Simulation summary

| compound | symmetry | system | experimental value | theory | remark | result |
|---|---|---|---|---|---|---|
| CsErS2 | R-3m | - | - | DFT (PBEsol) | - | maximum spin magnetic moment on a single atom 2.780 μB |
| RhO2F6 | #2 | at 2 GPa | - | r2SCAN+D3(BJ) | - | maximum spin magnetic moment on a single atom 1.288 μB |
| NiMgO2 | #141 | -1% biaxial strain in the (001) plane | - | OFR2 | not the ground state | maximum spin magnetic moment on a single atom 1.616 μB |
| FeAuF6 | R-3 | on the lattice of RuAuF6 | - | DFT (r2SCAN) | - | maximum spin magnetic moment on a single atom 3.977 μB |
| MnS | I-4m2 | - | MnS (α, Fm-3m): ordered moment = 5 μB (for Mn, 4.2 K) | B3LYP | - | maximum spin magnetic moment on a single atom 4.399 μB |
| V3ScO6 | #146 | - | - | HISS | - | maximum spin magnetic moment on a single atom 1.685 μB |
| TlMoOCl4 | #5 | -1.5% biaxial strain in the (100) plane | - | vdW-DF-C09 | - | maximum spin magnetic moment on a single atom 0.744 μB; energy relative to the unstrained structure 1.854 meV/atom; average in-plane stress (σxx + σyy)/2 (tensile > 0) -0.766 GPa |
| VRbCl3 | #194 | - | ordered moment = 2.3 μB (for V, extrapolated to 0 K) | WC | not the ground state | maximum spin magnetic moment on a single atom 1.879 μB |
| Pt3CoO6 | #65 | at 8 GPa | - | LDA+U | not the ground state | maximum spin magnetic moment on a single atom 2.690 μB |
| CrLiO2 | #63 | - | CrLiO2 (R-3m): ordered moment = 2.68 μB (for Cr, give or take 0.13) | DD-r2SCANH | - | maximum spin magnetic moment on a single atom 2.562 μB |
| Y2NiGeO6 | #148 | - | - | r2SCAN+rVV10 | - | maximum spin magnetic moment on a single atom 1.669 μB |
| stannite-type CuMn2InSe4 | I-42m | -1.5% biaxial strain in the (001) plane | - | AM05 | - | maximum spin magnetic moment on a single atom 4.120 μB |